Calculated properties

Cu1 In1 Pd2 in P3m1, no. 156 was studied in PET-OMat-S (machine-learned potential) (remark: without LO-TO splitting), where its maximum zone-center phonon frequency (no LO-TO splitting) equals 217 cm-1.
wurtzite InN in P63mc was studied in PBEsol on HSE06 bands + spin-orbit coupling, where its 300 K ab-plane hole mobility μh equals 55.94 cm² V⁻¹ s⁻¹, its hole mobility along the c axis at 300 K equals 41.37 cm² V⁻¹ s⁻¹, its in-plane averaged hole mobility μh (strained plane, T = 300 K) equals 55.94 cm² V⁻¹ s⁻¹ and its μh (300 K, perpendicular to the strained plane) equals 41.37 cm² V⁻¹ s⁻¹. As measured, it has a hole mobility of 30 cm²/(V s) (wurtzite, 300 K).
Within PBEsol+D3+SOC, antifluorite rubidium selenide in Fm-3m, no. 225 (0.5 GPa) is found to have an effective mass of electrons of 0.31 m0.
Within PBEsol, C2 Hf1 Nb1 in R-3m, no. 166 is found to have a lowest q = 0 optical phonon frequency ν_opt (minus sign if imaginary) of 153.5 cm-1, a phonon-limited basal-plane resistivity at 300 K of 19.24 μΩ-cm, a ρc (phonon-limited, 300 K) of 16.93 μΩ-cm, a λ of 0.546 and an electronic MFP λe (T = 300 K) of 5.982 nm.
ordered BeSe0.5S0.5 in P-4m2, no. 115 ((3,3) superlattice) was studied in PET-OMAD-S (machine-learned potential), where its κl,avg (300 K) equals 62.00 W/(m·K), its in-plane (⊥ c) lattice thermal conductivity at 300 K equals 74.88 W/(m·K), its c-axis κ_lat at 300 K equals 36.23 W/(m·K) and its average lattice thermal conductivity of the isotopically pure crystal at 300 K equals 88.02 W/(m·K).
Within PET-OMat-S (machine-learned potential), fluorite-type PtGa2 is found to have a lowest q = 0 optical phonon frequency ν_opt (minus sign if imaginary) of 148.8 cm-1.
Within mBJ, rhombohedral lanthanum gallate is found to have a calculated band gap of 4.6 eV. Experiment gives LaGaO3 (Pnma) a band gap of 4.4 eV.
Within PBE, dolomite CaMgC2O6 in R-3 (-2% biaxial strain in the (0001) plane) (remark: doubtful) is found to have a mh* (harmonic average over directions) of 3.651 m0.